| formula | space group | case | expt. | functional | remark | result |
|---|---|---|---|---|---|---|
| tetragonal LaOCl | P4/nmm | +1.5% biaxial strain in the (100) plane | - | HSE06@PBE | - | computed smallest direct gap 6.475 eV |
| rhombohedral HfZrSe4 | R-3m | +0.5% biaxial strain in the (0001) plane | - | DFT (PBEsol) | - | lattice constant a 4.979 Å; lattice constant c 17.79 Å; density 7.638 g/cm³; mean distance to the nearest neighbour 2.658 Å; shortest distance from Hf to its first shell of neighbours 2.639 Å; longest distance from Hf to its first shell of neighbours 2.889 Å |
| trigonal Ta3Nb2VN6 | P3 | -1.2% biaxial strain in the (0001) plane | - | optB86b-vdW | - | density of states within about 0.4 eV of the Fermi level 0.155 states/eV per atom |
| hexagonal Sc2Ni2N3I3 | P-6m2 | - | - | PET-OMat-S (machine-learned potential) | - | formation energy -0.02 eV per atom |
| BaFeO3 | Pm-3m | +2.25% shear strain between [001] and [110] | - | MACE-MPA-0 (machine-learned potential) | - | energy relative to the unstrained cell 1.673 meV/atom; shear stress 1.824 GPa |
| Ba2SrO3 | P-3m1 | at 4 GPa | - | PW91 | - | volume 19.4 Å³ per atom |
| Mg3MnO4 | C2/m | +0.75% uniaxial strain along [001] | - | PET-OMat-S (machine-learned potential) | - | energy relative to the unstrained cell 0.451 meV/atom; uniaxial stress, positive in tension 1.860 GPa |
| monoclinic Si2CO6 | C2 | - | - | DFT (PBE) | - | lattice constant a 7.670 Å; lattice constant b 4.887 Å; lattice constant c 5.149 Å; density 2.825 g/cm³; mean distance to the nearest neighbour 1.499 Å; β of the conventional cell 90.95 ° |
| WMoTe4 | - | 2D sheet | - | DFT (PBEsol) | - | density of states within about 0.2 eV of the Fermi level 0.186 states/eV per atom; mean in-plane Young's modulus of the sheet 89.32 N/m |
| monoclinic SnGeS2 | Cm | - | - | revPBE | - | bulk modulus 29 GPa |
| T′-neodymium cuprate | I4/mmm | +5.4% shear strain between [100] and [001] | unstrained Nd2CuO4 (I4/mmm): ordered moment = 1.3 μB (for Nd, 0.4 K, neutron diffraction) | DFT (PBE) | - | density of states within about 0.2 eV of the Fermi level 1.394 states/eV per atom; spin polarisation near the Fermi level 94.12 %; largest spin moment on one atom 2.737 μB; energy relative to the unstrained cell 3.710 meV/atom; shear stress 1.716 GPa |
| tetragonal lithium nickel oxide | I4_1/amd | - | - | DFT (PBE) | - | net magnetic moment 0.00 μB per atom |
| Mn6RuPtC2 | P4/mmm | on the lattice of Mn6RuPtN2 | - | revTPSS | doubtful | net magnetic moment 0.87 μB per atom |
| trigonal PbCdSSe | P3m1 | - | - | DFT (PBE) | - | formation energy -0.49 eV per atom |
| trigonal YAlN2 | P3m1 | -0.8% biaxial strain in the (0001) plane | - | DFT (PBEsol) | - | volume 13.9 Å³ per atom |
| monoclinic Ga6N5As | Cm | - | - | DFT (PBEsol) | - | volume 12.9 Å³ per atom |
| A-type lutetium oxide | - | +0.75% biaxial strain in the (0001) plane | - | PBE+D3 | - | lowest optical phonon at the zone centre (negative if imaginary) 100.2 cm⁻¹ |
| 3R-ScCuO2 | - | +0.75% shear strain between [11-20] and [1-100] | - | DFT (PBEsol) | - | lowest optical phonon at the zone centre (negative if imaginary) 131.0 cm⁻¹; mean electronic relative permittivity 6.066; long-wavelength refractive index (mean over directions) 2.463 |
| trigonal CoNiAs2 | P-3m1 | -2.4% uniaxial strain along [11-20] | - | PET-MAD-S 1.6 (machine-learned potential) | - | lowest optical phonon at the zone centre (negative if imaginary) 119.6 cm⁻¹ |
| trigonal ZrMo3N4 | P-3m1 | +3.38% shear strain between [1-100] and [0001] | - | r2SCAN meta-GGA | - | density of states within about 0.2 eV of the Fermi level 0.376 states/eV per atom; energy relative to the unstrained cell 9.442 meV/atom; shear stress 8.495 GPa |
| cubic ZrNi4Zn | F-43m | +0.8% uniaxial strain along [001] | - | DFT-LDA | - | volume 12.0 Å³ per atom |
| cubic tin telluride | F-43m | - | - | DFT (PBEsol) | - | energy relative to the rocksalt structure 356.9 meV/atom |
| LuTiSeO6 | P312 | at 8 GPa | - | DFT (PBE) | - | lattice constant a 5.026 Å; lattice constant c 4.605 Å; density 6.558 g/cm³; mean distance to the nearest neighbour 1.940 Å; shortest distance from Ti to its first shell of neighbours 1.951 Å; longest distance from Ti to its first shell of neighbours 1.951 Å |
| rhombohedral Ni3Cu3Sn2 | R-3m | - | - | DFT (PBE) | - | density of states within about 0.2 eV of the Fermi level 0.459 states/eV per atom |